Formula & Symmetry & Functional & Remark & Result & experiment \\
\hline
PdU2S4 & Fdd2, #43 & DFT (r2SCAN) & - & cell volume per atom 21.6 Å3/atom & volume = 21.10 Å³/atom (diffraction) \\
Y6Pd2N & P21/c, #14 & DFT (r2SCAN) & - & shortest Y–N bond length 2.42 Å; shortest Y–Pd bond length 2.83 Å & - \\
CaCl2-type CaBr2 & Pnnm, #58 & hybrid DFT (HSE06) & - & calculated lowest direct bandgap 5.93 eV; calculated electronic band gap E_g with SOC included 5.76 eV; calculated minimum direct band gap with spin-orbit coupling 5.76 eV & - \\
ethanol (C2H6O) & Pc, #7 & r2SCAN+rVV10 & - & E_above_hull 95 meV/atom; E_coh 3.99 eV atom⁻¹; ρ_calc 1.12 g/cc & - \\
CaPtZn2Ge & Imm2, #44 & DFT (r2SCAN) & - & Fermi-level DOS including spin-orbit effects 0.43 per eV per atom & - \\
YbSe4Cl6 & P-1 & r2SCAN+rVV10 & - & Fermi-level density of states 0.46 per eV per atom & - \\
K2Co2PtO6 & C2/m, #12 & hybrid DFT (HSE06) & - & calculated lowest direct bandgap 4.07 eV; calculated electronic band gap E_g with SOC included 3.92 eV & - \\
CuZr2Te4 & Fd-3m, #227 & r2SCAN+rVV10 & - & Fermi-level DOS including spin-orbit effects 0.56 per eV per atom & - \\
beta-Cu2P2O7 & - & DFT (r2SCAN) & - & bulk modulus 104 GPa & - \\
Ho3Mn3Ga2Si & P-62m, #189 & DFT (r2SCAN) & 4f moments left out & volume dependence of the magnetic moment, ∂ln m/∂ln V 0.54; bulk modulus B 78.8 GPa & - \\
Ti3AlC & Cmcm & DFT (r2SCAN) & - & shortest Ti–C bond length 2.10 Å; shortest Ti–Al bond length 2.74 Å & - \\
La2PdPt3P4 & P-4m2, #115 & hybrid DFT (HSE06) & - & calculated band gap E_g 0.00 eV & - \\
Nb9W & P21/m, #11 & DFT (r2SCAN) & - & Nb 4d partial density of states at the Fermi level per eV per Nb atom 1.12; W 5d partial density of states at the Fermi level per eV per W atom 0.77 & - \\
Mg30FeAlO32 & P4/mmm, #123 & r2SCAN+U shifted to the HSE06 gap & - & calculated blueshift of the absorption onset from the bandgap 3.21 eV; absorption threshold for vertical transitions at α = 10 μm⁻¹ 6.16 eV; linear absorption coefficient (direct transitions, 589 nm) 0.00 per μm; ideal solar cell efficiency for a 0.5 μm thick absorber with direct absorption only 0.2 % & - \\
Ni2PtCu3 & R-3m, #166 & DFT (r2SCAN) & - & cell volume per atom 11.9 Å3/atom & - \\
Na5Br4Cl & Immm & r2SCAN+rVV10 & - & electron effective mass along the b axis 0.34 mₑ; electron m* (∥ c) 0.34 mₑ; m_e* along a 0.35 mₑ & - \\
CCl2F2 & Fdd2, #43 & r2SCAN+rVV10 & - & m_e* along a 2.1 mₑ; electron m* (∥ c) 3.4 mₑ; electron effective mass along the b axis 5.5 mₑ & - \\
CaSbAsO6 & P-31c & DFT (r2SCAN) & - & bulk modulus 120 GPa & - \\
Ba3Sr3Sb2N2 & P63/mmc & r2SCAN+rVV10 & - & average Bader volume per Ba atom 27.9 Å³; average Bader volume per Sr atom 20.9 Å³; average Bader volume per Sb atom 57.4 Å³; average Bader volume per N atom 19.4 Å³ & - \\
EuNiF5 & C2/c & hybrid DFT (HSE06) & - & calculated lowest direct bandgap 3.33 eV & - \\
ordered Mg2PtIn0.5Al0.5 & P-6m2, #187 & DFT (r2SCAN) & - & 5d orbital population per Pt atom (occupied states) 9.2; band center ε_5d − E_F of occupied Pt states -3.62 eV; 5s orbital population per In atom (occupied states) 1.4; band center ε_5s − E_F of occupied In states -6.07 eV; 5p orbital population per In atom (occupied states) 3.0; band center ε_5p − E_F of occupied In states -3.00 eV & - \\
Ba3CrN4 & Pnma, #62 & DFT (r2SCAN) & - & cell volume per atom 18.3 Å3/atom & - \\
K4NaCe3S8 & R-3m, #166 & r2SCAN+rVV10 & - & 3p orbital population per K atom (occupied states) 6.0; band center ε_3p − E_F of occupied K states -13.69 eV; 5d orbital population per Ce atom (occupied states) 2.0; 4f orbital population per Ce atom (occupied states) 1.0; band center ε_4f − E_F of occupied Ce states -1.24 eV; 3p orbital population per S atom (occupied states) 4.8 & - \\
Ca3Mg5Ag & P-62m, #189 & DFT (r2SCAN) & - & C11 46.6 GPa; C12 20.3 GPa; C13 29.4 GPa; C33 35.7 GPa; C44 25.9 GPa & - \\